Calculated properties

## SrSnTi$_{2}$Se$_{6}$ in P4/mmm, tetragonal, under 6 GPa
PBEsol results
computed electronic band gap: 0.00 eV

## monoclinic Rb$_{2}$MoO$_{4}$, +0.75% uniaxial deformation along [100]
PBEsol0 results
computed electronic band gap: 6.67 eV

## 3R-WS2 in R3m
r2SCAN results
computed electronic band gap: 1.13 eV
observed: optical gap 2.07 eV (3R)

## Sc$_{2}$InAlO$_{6}$ in R3, rhombohedral, biaxially strained by +1% in the (0001) plane
HSE06 results
computed electronic band gap: 5.43 eV

## BaPbOS in R3m, rhombohedral, ε = +2% along [0001], all other strain components zero
RPBE results
computed electronic band gap: 2.03 eV

## Nb$_{2}$W$_{2}$Mo in Cm, monoclinic, biaxially strained by -1.5% in the (001) plane
TPSS results
computed electronic band gap: 0.00 eV

## YN in P6$_{3}$/mmc, hexagonal
r2SCAN results
computed electronic band gap: 1.11 eV
observed: YN (Fm-3m): band gap 1.5 eV

## ScPb$_{2}$NbO$_{6}$ in Amm2, orthorhombic, biaxially strained by -1% in the (001) plane
HSEsol results
computed electronic band gap: 3.79 eV
observed: unstrained ScPb2NbO6 (alloy, Pm-3m): band gap 3.2 eV (optical absorption edge)

## tausonite (SrTiO$_{3}$), -2% uniaxial deformation along [001]
HSE06 results
computed electronic band gap: 3.26 eV
observed: unstrained SrTiO3 (Pm-3m): band gap 3.2 eV (bulk)

## Ba$_{3}$Sn$_{2}$ in P4$_{3}$2$_{1}$2, tetragonal
PBEsol results
computed electronic band gap: 0.41 eV

## YAl$_{2}$N$_{3}$ in Cm, monoclinic
B3LYP results
computed electronic band gap: 3.87 eV

## argutite (GeO$_{2}$), biaxially strained by +2% in the (100) plane
HSE06 results
computed electronic band gap: 3.30 eV
observed: unstrained GeO2 (rutile, P42/mnm): band gap 4.68 eV (10 K, optical absorption)

## AuLi2AsTe4 in P-42m
r2SCAN results
computed electronic band gap: 0.00 eV

## SiGe$_{3}$ in P3m1, trigonal
B3LYP results
computed electronic band gap: 1.24 eV

## 1T-HfSe2 in P-3m1
PBE+rVV10L results
computed electronic band gap: 0.37 eV
observed: band gap 1.1 eV

## SiGe in P3m1, trigonal, ε = +3.6% along [11-20], all other strain components zero
PBE0 results
computed electronic band gap: 1.34 eV
observed: Si0.5Ge0.5 (alloy, amorphous): optical gap 1.45 eV (film, hydrogenated a-Si,Ge:H, about 50 at.% Ge, glow discharge, Tauc plot)

## YGa$_{3}$O$_{6}$ in R3, rhombohedral
PBE results
computed electronic band gap: 2.66 eV

## InGaSe$_{2}$ in R3m, rhombohedral
PBE0@PBE results
remark: doubtful: the step to a band edge, which was taken from another method's bands, may not hold here
computed electronic band gap: 1.23 eV

## GaBiO4 in P3121
PW91 results
computed electronic band gap: 0.99 eV

## In$_{4}$TeSe$_{2}$S in Fmm2, orthorhombic, biaxially strained by -3% in the (001) plane
HSE06 results
computed electronic band gap: 0.20 eV

## ZrHf3O8 in Cmmm, +3.6% shear strain between [001] and [100]
PBE0@PBE results
computed electronic band gap: 6.37 eV

## AgBr in Fm-3m, cubic, fixed AgCl cell
LDA results
computed electronic band gap: 0.37 eV
observed: unstrained AgBr (Fm-3m): band gap 2.7 eV (indirect)

## MoSeTe in P-6m2, hexagonal, biaxially strained by -2% in the (0001) plane
GW (G₀W₀@PBE) results
remark: doubtful
computed electronic band gap: 0.87 eV

## Zr2HfSnTe8, 2D sheet, -0.8% biaxial strain in its plane
LDA results
computed electronic band gap: 0.00 eV

## WMoSe2Te2 in P3m1, -1.5% uniaxial strain along [11-20]
GW (G₀W₀@PBE) results
computed electronic band gap: 0.95 eV

## GaAl$_{7}$N$_{8}$ in P3m1, trigonal, ε$_{biax}$ = -2.25% in the (0001) plane, all other strains zero
HSE06@PBE results
computed electronic band gap: 4.94 eV

## Ta$_{5}$NbV$_{2}$C$_{8}$ in P2/m, monoclinic, +1.5% uniaxial deformation along [100]
r2SCAN results
computed electronic band gap: 0.00 eV

## Hf$_{2}$TiMoSi$_{4}$ in Pmmm, orthorhombic
revPBE results
computed electronic band gap: 0.00 eV

## Ga$_{5}$P$_{3}$As$_{2}$ in Imm2, orthorhombic
PBEsol results
computed electronic band gap: 1.13 eV
observed: GaAs0.4P0.6 (alloy, F-43m): band gap 2.1 eV (300 K)

## InGa$_{3}$Sb$_{4}$ in Pm, monoclinic, -3% uniaxial deformation along [001]
HSE06 results
remark: doubtful: the step to a band edge, which was taken from another method's bands, may not hold here
computed electronic band gap: 0.00 eV
observed: unstrained Ga0.75In0.25Sb (alloy, F-43m): band gap 0.5 eV (polycrystal, 300 K, electrical and optical)

## K6TaNbO16 in C2, -2% biaxial strain in the (001) plane
HSE06@PBE results
computed electronic band gap: 5.22 eV

## HfSiO$_{4}$ in F-43m, cubic
PBEsol0 results
computed electronic band gap: 7.11 eV
observed: HfSiO4 (amorphous): band gap 6.0 eV